cubic In₄SbP₃ (space group P-43m), under biaxial strain of +3% in the (001) plane by DFT-r2SCAN => volume 28.7 Å³/atom
spinel manganese chromite by MS2 => highest spin moment of any atom 4.351 Bohr magnetons
Hg4SeTe3 (space group P3m1) by DFT-PBE (remark: doubtful) => volume 35.4 Å³/atom
marcasite iron disulfide, under biaxial strain of +2% in the (001) plane by DFT (LDA) => unit-cell edge length a 4.435 Å, lattice constant b 5.415 Å, c lattice constant 3.292 Å, crystallographic density D_x 5.040 g cm⁻³, ⟨d_NN⟩ 2.207 Å, minimum first-shell coordination distance d_min of Fe 2.207 Å [measured: FeS2 (Pnnm): a = 4.445, b = 5.425, c = 3.386 Å (diffraction, on the paper's own axes); unstrained FeS2 (marcasite, Pnnm): density = 4.92 g/cm³ (specific gravity)]
orthorhombic HfTa₃Si₄ (space group Pmm2) by DFT (LDA) => ΔE_f -0.37 eV atom⁻¹
trigonal GaB₅N₃P₃ (space group P3m1) by DFT (LDA) => electronic DOS in a window of about ±0.4 eV centered on the Fermi energy 0.100 states/eV per atom
monoclinic Au₂Al₂Se₃Te (space group C2) by mBJ => CBM effective mass 0.20 mₑ
monoclinic InCu₇O₄ (space group C2/m), biaxially strained by +2.25% in the (001) plane, cell otherwise fixed by DFT-PBEsol (remark: without LO-TO splitting) => top zone-centre optical mode 636 1/cm
cubic strontium stannate (SrSnO₃) (space group Pm-3m), lattice fixed to that of SrRuO₃ by vdW-DF-cx => calculated band-gap energy 2.04 eV [measured: unstrained SrSnO3 (perovskite, Pnma): optical gap = 4.06 eV]
rhombohedral RbO₃Cl (space group R3m) by DFT-r2SCAN => B_0 20 GPa
monoclinic hafnium titanate (HfTiO₄) (space group P2₁), +1% uniaxial deformation along [100], cell otherwise fixed by DFT-PBE (remark: doubtful) => hole conductivity effective mass (directional harmonic mean) 2.877 mₑ
LaBi3O8 (space group Cm), +3% biaxial strain in the (100) plane by DFT-r2SCAN => largest La–ligand distance in the first coordination shell 2.698 Å, perpendicular strain ε_⊥ along the (100) normal -1.980 %